formula, space group, system, functional, result, measured
zinc-blende AlAs, F-43m, -, GGA-PBEsol, lattice constant a 5.680 Å; density 3.695 g/cm³; mean distance to the nearest neighbour 2.459 Å; shortest distance from Al to its first shell of neighbours 2.459 Å; longest distance from Al to its first shell of neighbours 2.459 Å, "a = 5.66 Å (zincblende, 291 K), density = 3.79 g/cm³ (298 K)"
CsCl-type IrAl, -, -, GGA-PBEsol, lattice constant a 2.991 Å; density 13.61 g/cm³; mean distance to the nearest neighbour 2.590 Å; mean distance from Ir to its 8 nearest neighbours 2.590 Å, "a = 2.983 Å (CsCl type), density = 13.709 g/cm³ (X-ray)"
2H-SnS2, P-3m1, -1.5% biaxial strain in the (0001) plane, PBE+D3(BJ), lattice constant a 3.613 Å; lattice constant c 5.865 Å; density 4.579 g/cm³; mean distance to the nearest neighbour 2.568 Å; shortest distance from Sn to its first shell of neighbours 2.568 Å; longest distance from Sn to its first shell of neighbours 2.568 Å, "unstrained SnS2 (CdI2 type, P-3m1): a = 3.649, c = 5.902 Å (single crystal, X-ray diffraction); unstrained SnS2 (P-3m1): density = 4.49 g/cm³"
zinc-blende AlP, F-43m, -, GGA-PBEsol, lattice constant a 5.468 Å; density 2.355 g/cm³; mean distance to the nearest neighbour 2.368 Å, "a = 5.45 Å (zincblende, 298 K), density = 2.42 g/cm³"
anduoite (ruthenium diarsenide), -, -0.75% biaxial strain in the (100) plane, GGA-PBEsol, lattice constant a 5.460 Å; lattice constant b 6.124 Å; lattice constant c 2.944 Å; density 8.463 g/cm³; mean distance to the nearest neighbour 2.424 Å; shortest distance from Ru to its first shell of neighbours 2.424 Å, "RuAs2 (Pnnm): a = 5.41, b = 6.17 Å (on the paper's own axes); unstrained RuAs2 (anduoite (marcasite type), Pnnm): density = 8.25 g/cm³"
MoSi2-type OsAl₂, -, -0.5% biaxial strain in the (110) plane, GGA-PBEsol, lattice constant a 3.152 Å; lattice constant c 8.247 Å; density 9.899 g/cm³; mean distance to the nearest neighbour 2.591 Å; shortest distance from Os to its first shell of neighbours 2.591 Å; longest distance from Os to its first shell of neighbours 3.152 Å, "unstrained OsAl2 (MoSi2 type, I4/mmm): a = 3.162, c = 8.302 Å"
wurtzite ZnS, P63mc, +3% biaxial strain in the (0001) plane, GGA-PBEsol, lattice constant a 3.894 Å; lattice constant c 6.094 Å; density 4.043 g/cm³; mean distance to the nearest neighbour 2.333 Å; shortest distance from S to its first shell of neighbours 2.333 Å; longest distance from S to its first shell of neighbours 2.359 Å, "unstrained ZnS (wurtzite 2H, P63mc): density = 4.09 g/cm³ (X-ray density); unstrained ZnS (wurtzite, P63mc): a = 3.811, c = 6.234 Å (from (10-10) surface unit mesh, LEED intensity analysis)"
AlB2-type TiB2, P6/mmm, at 5 GPa, GGA-PBEsol, lattice constant a 3.003 Å; lattice constant c 3.162 Å; density 4.674 g/cm³; mean distance to the nearest neighbour 1.938 Å; shortest distance from Ti to its first shell of neighbours 2.346 Å; longest distance from Ti to its first shell of neighbours 2.346 Å, "TiB2 (AlB2 type, P6/mmm) at ambient pressure: density = 4.52 g/cm³ (X-ray density); TiB2 (hexagonal, P6/mmm) at ambient pressure: a = 3.032, c = 3.231 Å"
GaAl₂N₃, I4/mmm, -, GGA-PBEsol, lattice constant a 2.906 Å; lattice constant c 12.35 Å; density 5.277 g/cm³; mean distance to the nearest neighbour 2.028 Å; shortest distance from Ga to its first shell of neighbours 2.055 Å; longest distance from Ga to its first shell of neighbours 2.091 Å, -
W2Al3, I4/mmm, -, GGA-PBEsol, lattice constant a 3.324 Å; lattice constant c 13.78 Å; density 9.787 g/cm³; mean distance to the nearest neighbour 2.644 Å, -
CuAu-ordered In₀.₅Ga₀.₅P, P4̄m2, -, GGA-PBEsol, lattice constant a 3.986 Å; lattice constant c 5.685 Å; density 4.532 g/cm³; mean distance to the nearest neighbour 2.415 Å; shortest distance from Ga to its first shell of neighbours 2.380 Å; longest distance from Ga to its first shell of neighbours 2.380 Å, -
antifluorite lithia, -, at 6 GPa, GGA-PBEsol, lattice constant a 4.490 Å; density 2.192 g/cm³; mean distance to the nearest neighbour 1.944 Å; shortest distance from Li to its first shell of neighbours 1.944 Å; longest distance from Li to its first shell of neighbours 1.944 Å; change in volume -6.098 %, "Li2O (Fm-3m) at ambient pressure: density = 2.02 g/cm³; Li2O (antifluorite, Fm-3m) at ambient pressure: a = 4.619 Å"
aluminum orthophosphate, I4̄, -, GGA-PBEsol, lattice constant a 5.051 Å; lattice constant c 7.417 Å; density 2.140 g/cm³; mean distance to the nearest neighbour 1.568 Å; shortest distance from O to its first shell of neighbours 1.533 Å; longest distance from O to its first shell of neighbours 1.533 Å, AlPO4 (phase not stated): density = 2.6 g/cm³ (298 K)
Ti₂CS MAX phase, -, +2% biaxial strain in the (0001) plane, GGA-PBEsol, lattice constant a 3.228 Å; lattice constant c 11.02 Å; density 4.669 g/cm³; mean distance to the nearest neighbour 2.245 Å; shortest distance from S to its first shell of neighbours 2.495 Å; longest distance from S to its first shell of neighbours 2.495 Å, "unstrained Ti2CS (211 MAX phase, P63/mmc): density = 4.6 g/cm³; unstrained Ti2CS (MAX phase, P63/mmc): a = 3.21, c = 11.22 Å"
antifluorite beryllium carbide, -, at 15 GPa, GGA-PBEsol, lattice constant a 4.218 Å; density 2.658 g/cm³; mean distance to the nearest neighbour 1.826 Å; shortest distance from Be to its first shell of neighbours 1.826 Å; longest distance from Be to its first shell of neighbours 1.826 Å; change in volume -6.264 %, "Be2C (CaF2 type, Fm-3m) at ambient pressure: a = 4.34 Å; Be2C (Fm-3m) at ambient pressure: density = 2.42 g/cm³"
zinc-blende gallium antimonide, F4̄3m, +0.75% uniaxial strain along [111], GGA-PBEsol, lattice constant a 6.115 Å; density 5.562 g/cm³; mean distance to the nearest neighbour 2.646 Å; shortest distance from Sb to its first shell of neighbours 2.646 Å; longest distance from Sb to its first shell of neighbours 2.655 Å; mean transverse strain -0.213 %, "unstrained GaSb (F-43m): a = 6.094 Å (300 K); unstrained GaSb (zincblende, F-43m): density = 5610 kg/m³, or 5.61 g/cm³ (298 K)"
Pb₃Se₂Te, P3̄m1, -, GGA-PBEsol, lattice constant a 4.396 Å; lattice constant c 10.76 Å; density 8.368 g/cm³; mean distance to the nearest neighbour 3.084 Å, -
CsCl-type RuTi, -, -, r2SCAN meta-GGA, lattice constant a 3.069 Å; density 8.553 g/cm³; mean distance to the nearest neighbour 2.658 Å; mean distance from Ti to its 8 nearest neighbours 2.658 Å, a = 3.06 Å (CsCl type)
B1 strontium sulphide, -, at 2 GPa, GGA-PBEsol, lattice constant a 5.899 Å; density 3.872 g/cm³; mean distance to the nearest neighbour 2.950 Å; shortest distance from Sr to its first shell of neighbours 2.950 Å; longest distance from Sr to its first shell of neighbours 2.950 Å; change in volume -3.420 %, "SrS (Fm-3m) at ambient pressure: density = 3.64 g/cm³ (pycnometry); SrS (NaCl type, Fm-3m) at ambient pressure: a = 6.008 Å"
calcium fluoride, Fm3̄m, at 20 GPa, GGA-PBEsol, lattice constant a 5.147 Å; density 3.804 g/cm³; mean distance to the nearest neighbour 2.229 Å; shortest distance from Ca to its first shell of neighbours 2.229 Å; longest distance from Ca to its first shell of neighbours 2.229 Å; change in volume -14.69 %, "CaF2 (Fm-3m): a = 5.46 Å (host lattice for dilute Eu2+ doping); CaF2 (Fm-3m) at ambient pressure: density = 3.19 g/cm³ (298 K, Eu-activated)"
rhombohedral bismuth, R3̄m, at 1 GPa, GGA-PBEsol, lattice constant a 4.506 Å; lattice constant c 11.47 Å; density 10.33 g/cm³; mean distance to the nearest neighbour 3.072 Å; shortest distance from Bi to its first shell of neighbours 3.072 Å; longest distance from Bi to its first shell of neighbours 3.400 Å, "Bi (A7, R-3m) at ambient pressure: density = 9.8 g/cm³ (293 K); Bi (rhombohedral, R-3m) at ambient pressure: a = 4.53, c = 11.8 Å"
rock-salt barium sulphide, -, at 1 GPa, GGA-PBEsol, lattice constant a 6.288 Å; density 4.525 g/cm³; mean distance to the nearest neighbour 3.144 Å; shortest distance from Ba to its first shell of neighbours 3.144 Å; longest distance from Ba to its first shell of neighbours 3.144 Å; change in volume -2.019 %, "BaS (Fm-3m) at ambient pressure: density = 4.25 g/cm³; BaS (face-centered cubic, Fm-3m) at ambient pressure: a = 6.37 Å"
frankdicksonite (barium fluoride), -, -, GGA-PBEsol, lattice constant a 6.131 Å; density 5.054 g/cm³; mean distance to the nearest neighbour 2.655 Å, "a = 6.19 Å, density = 4.88 g/cm³ (single crystal)"
ordered W₀.₅Mo₀.₅N, P3m1, -, r2SCAN meta-GGA, lattice constant a 2.921 Å; lattice constant c 6.331 Å; density 10.93 g/cm³; mean distance to the nearest neighbour 1.983 Å, -
cubic BAs, F-43m, -1.6% biaxial strain in the (111) plane, GGA-PBEsol, lattice constant a 4.724 Å; density 5.402 g/cm³; mean distance to the nearest neighbour 2.040 Å; shortest distance from As to its first shell of neighbours 2.040 Å; longest distance from As to its first shell of neighbours 2.062 Å; strain normal to the (111) plane 0.393 %, "unstrained BAs (F-43m): a = 4.777 Å, density = 5.22 g/cm³"
AlBN2, P3m1, -, GGA-PBEsol, lattice constant a 2.851 Å; lattice constant c 4.669 Å; density 3.324 g/cm³; mean distance to the nearest neighbour 1.641 Å, -
ordered Ge₀.₅Si₀.₅C, P6̄m2, -, PBE+D3(BJ), lattice constant a 3.164 Å; lattice constant c 6.677 Å; density 3.579 g/cm³; mean distance to the nearest neighbour 1.827 Å; shortest distance from Si to its first shell of neighbours 1.827 Å; longest distance from Si to its first shell of neighbours 1.827 Å, -
wurtzite cadmium selenide, -, at 4 GPa, GGA-PBEsol, lattice constant a 4.212 Å; lattice constant c 6.888 Å; density 6.007 g/cm³; mean distance to the nearest neighbour 2.580 Å; shortest distance from Se to its first shell of neighbours 2.580 Å; longest distance from Se to its first shell of neighbours 2.583 Å, "CdSe (hexagonal, P63mc) at ambient pressure: density = 5.655 g/cm³ (single crystal, 298 K); CdSe (wurtzite, P63mc) at ambient pressure: a = 4.298, c = 7.015 Å (298 K)"
wurtzite beryllia, P6₃mc, at 10 GPa, GGA-PBEsol, lattice constant a 2.657 Å; lattice constant c 4.315 Å; density 3.148 g/cm³; mean distance to the nearest neighbour 1.622 Å; shortest distance from Be to its first shell of neighbours 1.622 Å; longest distance from Be to its first shell of neighbours 1.629 Å, "BeO (hexagonal, P63mc) at ambient pressure: a = 2.7, c = 4.39 Å; BeO (α, P63mc) at ambient pressure: density = 3.01 g/cm³"
Mg2Ni3P, R-3m, -, GGA-PBEsol, lattice constant a 4.921 Å; lattice constant c 10.75 Å; density 5.649 g/cm³; mean distance to the nearest neighbour 2.406 Å, "a = 4.971, c = 10.961 Å (X-ray diffraction)"
half-Heusler HfNiSi, -, -, GGA-PBEsol, lattice constant a 5.720 Å; density 9.413 g/cm³; mean distance to the nearest neighbour 2.477 Å; shortest distance from Hf to its first shell of neighbours 2.477 Å; longest distance from Hf to its first shell of neighbours 2.477 Å, -
rock-salt LaTe, Fm-3m, at 3 GPa, GGA-PBEsol, lattice constant a 6.298 Å; density 7.086 g/cm³; mean distance to the nearest neighbour 3.149 Å; shortest distance from Te to its first shell of neighbours 3.149 Å; longest distance from Te to its first shell of neighbours 3.149 Å; change in volume -4.295 %, "LaTe (NaCl type, Fm-3m) at ambient pressure: a = 6.429 Å; LaTe (cubic, Fm-3m) at ambient pressure: density = 6.68 g/cm³ (theoretical density)"